DFT results

At the r2SCAN level, NaLaHf₂O₆ (Imm2) (remark: doubtful) shows a hole effective mass m_h* harmonically averaged over directions of 1.917 mₑ. According to rev-vdW-DF2, SiBr4 (P21/c) (+0.5% biaxial strain in the (100) plane) has a CBM effective mass of 0.61 mₑ. At the PBEsol level, Cu₂GaAlSe₄ (I4̄) shows a computed minimum direct energy gap of 0.518 eV. According to HSE06, SnGe9Si6 (P3m1) (+2.4% biaxial strain in the (0001) plane) (remark: doubtful: the step to a band edge, which was taken from another method's bands, may not hold here) has a computed band gap of 0.00 eV. According to rev-vdW-DF2, HfZrN₂ (P4/mmm) has an E_f of -2.03 eV/atom. At the optB88-vdW level, LaOH (Fddd) (at 12 GPa) shows a hole effective mass m_h* harmonically averaged over directions of 1.079 mₑ. At the optB88-vdW level, Al₄TeSe₂S (P3) (+1% biaxial strain in the (0001) plane) shows a computed minimum direct energy gap of 1.264 eV. According to PBEsol, ZrTa₃C₄ (C2/m) has an E_f of -0.75 eV/atom. At the optB88-vdW level, Mo₂S₃Te (P3m1) (remark: doubtful: it includes the strain energy of another functional's geometry) shows an E_f of -0.81 eV/atom. Experimentally, CrSi (P213) has a volume of 12.33 Å³/atom (diffraction). At the PBE level, FeSi-type CrSi shows an atomic volume of 12.1 Å³/atom. At the PBE level, CuAlMo₂Se₈ (P2) shows an E_f of -0.27 eV/atom. According to SevenNet-l3i5 (machine-learned potential), CuCo₇ (P4/mmm) (remark: without LO-TO splitting) has an ω_max(Γ) of 246 cm-1. According to PBEsol, a 2D form of WTe₂ has a unit-cell parameter a of 3.437 Å, a cell length b of 6.247 Å, an average distance from each atom to its closest neighbor of 2.733 Å, a geometric thickness (center to center of the outermost atoms) of 4.167 Å, a shortest W nearest-neighbour distance of 2.696 Å and a largest W–ligand distance in the first coordination shell of 2.822 Å. At the PBEsol+D3(BJ) level, a 2D form of SnSSe shows a computed minimum direct energy gap of 1.307 eV. According to LDA, Cs₂PdF₆ (Fm3̄m) (on the lattice of Rb2PdF6) has a hole effective mass m_h* harmonically averaged over directions of 2.146 mₑ. Measurements on unstrained CaSb2O6 (P-31m) find a = 5.22, c = 5.01 Å. At the PBEsol level, PbSb2O6-type CaSb2O6 (P-31m) (+2.25% uniaxial strain along [1-100]) shows a unit-cell parameter a of 5.347 Å, a cell parameter along the c axis of 4.992 Å, a D_calc of 5.182 g/cm^3, an average distance from each atom to its closest neighbor of 2.046 Å, a shortest Ca nearest-neighbour distance of 2.388 Å and a largest Ca–ligand distance in the first coordination shell of 2.409 Å.